Within PET-OMat-S (machine-learned potential), Co7Zr4Ge6 (space group Im-3m) (-0.8% isotropic strain within the (001) plane) is found to have a V/N of 14.3 Å³ per atom.
Within GGA-PBE, CrMo2WN4 (space group P3m1) (-1.5% isotropic strain within the (0001) plane) (remark: doubtful) is found to have an out-of-plane strain normal to (0001) of 0.813 %.
Within r²SCAN, Al3Cu4Ru3 (space group Pm) (pressurized to 10 GPa) is found to have a volumetric change of -4.834 %.
ZnCdPb6Se8 (space group P2/m) was studied in GGA-PBE, where its conduction-band effective mass equals 0.13 mₑ.
Within GGA-PBE, GaInCu2Ni2 (space group P-6m2) is found to have a V/N of 13.6 Å³ per atom.
CuPtTi2 (space group P4/mmm) was studied in LDA (VWN), where its DOS within ~0.2 eV of EF equals 1.277 states/eV per atom.
In3NPAs (space group P3m1) was studied in GGA-PBEsol, where its V/N equals 22.7 Å³ per atom.
In the lab, InN (wurtzite, P63mc) shows a Debye temperature of 660 K (calorimetric, calorimetry). rock-salt InN (space group Fm-3m) was studied in LDA, where its longitudinal sound velocity vl (polycrystalline) equals 6.243 km/s, its transverse acoustic velocity vT in polycrystalline form equals 3.569 km/s and its Debye characteristic temperature from elastic data equals 510.2 K.
Within GGA-PBEsol, FeCo3 (space group P-3m1) (P-3m1 order with 25% unlike pairs) is found to have a formation enthalpy of 0.05 eV/atom.
Within GGA-PBE, AlSc2YN4 (space group Pm) is found to have a reciprocal of the direction-averaged inverse hole effective mass of 0.533 mₑ.
When unstrained MnV (Pm-3m) is measured, the volume is 12.19 Å³/atom (diffraction). CsCl-type MnV (-1% isotropic strain within the (001) plane) was studied in GGA-PBEsol, where its V/N equals 11.2 Å³ per atom.
NiIrRu2Si8 (space group R3m) (pressurized to 20 GPa) was studied in r2SCAN+SOC, where its DOS within ~0.4 eV of EF equals 0.303 states/eV per atom.
Pd2Si (space group Fm-3m) was studied in GGA-PBEsol, where its lowest Γ-point phonon frequency excluding acoustic modes (imaginary reported as negative) equals 192.7 cm^-1.
An atomically thin sheet of hafnium(IV) selenide was studied in LAK, where its ionisation energy equals 6.08 eV.
Hf2SrBaO6 (space group Imm2) was studied in GGA-PBEsol, where its formation enthalpy equals -3.51 eV/atom.
B2 NiAl (space group Pm-3m) (+2% uniaxial strain along [110], other dimensions held) was studied in PET-OMat-S (machine-learned potential), where its elastic strain energy equals 4.115 meV per atom and its σ (uniaxial, tension positive) equals 5.365 GPa.
SnZrMg4O8 (space group P2/m) was studied in LAK (remark: doubtful), where its reciprocal of the direction-averaged inverse hole effective mass equals 2.265 mₑ.
Within GGA-PBEsol, ordered Ta0.25Nb0.75N (space group C2) is found to have a formation enthalpy of -1.35 eV/atom.
Au4BaAs2 (space group R-3m) was studied in MACE-MPA-0 (machine-learned potential), where its elastic modulus C44 equals 4.73 GPa.
As measured, unstrained MoN (hexagonal, ordered, P63mc) has a band gap of 0 eV (a metal, no gap). NiAs-type MoN (space group P63/mmc) (+1.5% biaxial strain in the (0001) plane) was studied in GGA-PBEsol, where its computed energy gap equals 0.00 eV.
TaWMo (space group Fmm2) (+0.8% biaxial strain in the (001) plane) was studied in LDA, where its DOS within ~0.2 eV of EF equals 0.471 states/eV per atom, its Fermi-surface average of vF equals 7.948 10⁵ m/s, its elastic strain energy equals 2.676 meV per atom and its direction-averaged in-plane stress σip (positive for tension) equals 3.354 GPa.
Within HSE, ScYN2 (space group C2/m) (+1.6% uniaxial strain parallel to [100]) (remark: doubtful: the step to a band edge, which was taken from another method's bands, may not hold here) is found to have a computed energy gap of 0.92 eV.
Within r2SCAN+rVV10, K2SnBr6 (space group P21/c) (-1.5% biaxial strain in the (001) plane) (remark: doubtful) is found to have a reciprocal of the direction-averaged inverse hole effective mass of 3.374 mₑ.
Within GGA-PBE, Al2MgAs2 (space group R-3m) is found to have a V/N of 21.9 Å³ per atom.